According to DFT-r2SCAN, Ca2 Cd1 O3 [P-3m1] has a cell length a of 3.396 angstrom, a cell parameter along the c axis of 8.173 angstrom, a ρ of 4.893 g/cm^3 and a mean nearest-neighbor separation of 2.379 angstrom.

According to DFT-r2SCAN, H1 Rb1 S1 [P21/m] has a calculated smallest direct gap of 3.669 eV.

At the DFT-PBEsol level, Ba1 Li1 Mg2 [P4/mmm] shows a near-Fermi-level density of states (DOS, window half-width ≈ 0.2 eV) of 0.996 states/eV per atom, an avg. Fermi velocity v_F of 3.860 10⁵ m/s, an elastic stiffness c11 of 39.61 GPa, an elastic stiffness c12 of -0.36 GPa, an elastic stiffness c13 of 10.51 GPa and an elastic stiffness c33 of 18.68 GPa.

According to DD-r2SCANH+SOC, Cd2 Mg1 O6 W1 [R3] has a calculated smallest direct gap of 4.767 eV.

According to DFT-r2SCAN, Al2 Cd2 Se6 Zn1 [P1] has a mean Cd–neighbor distance (4 nearest neighbors) of 2.640 angstrom.

At the MACE-MPA-0 (machine-learned potential) level, Co1 Cu2 Ni3 [P3m1] shows an elastic stiffness c44 of 67.68 GPa, a VRH Poisson's ratio of 0.303, a polycrystalline longitudinal sound velocity of 5.745 km s⁻¹, a transverse sound velocity v_t of the polycrystalline aggregate of 3.053 km s⁻¹ and a θ_D^el of 453.0 K.

According to DFT-HSE06, Ta2GaC MAX phase (-1.2% biaxial strain in the (0001) plane) has a wavenumber of the lowest-lying optical phonon at the Brillouin zone centre (negative if imaginary) of 63.63 cm-1.

According to DFT-PBEsol, Si2 Sn3 [Imm2] (remark: without LO-TO splitting) has a maximum zone-center phonon frequency (no LO-TO splitting) of 376 cm-1.

At the DFT (LDA) level, Cs1 F3 Li2 [I4/mmm] shows a calculated band gap E_g of 7.01 eV.

Experimentally, Sb2Se2Te (R3m) has a volume of 28.79 Å³/atom (diffraction). According to rVV10, Sb2Se2Te [Cm] has a volume of 30.1 Å3/atom.

At the DFT-HSE06 level, Na2PbGeCl6 [R3] (remark: without LO-TO splitting) shows a maximum zone-center phonon frequency (no LO-TO splitting) of 278 cm-1.

At the optB86b-vdW level, Ba2Sr2Mg4Si3Ge [I4mm] (remark: doubtful: it includes the strain energy of another functional's geometry) shows an enthalpy of mixing ΔH_mix from the P4mm end members BaSrMg2Si2 and BaSrMg2Ge2 of -0.361 meV per atom.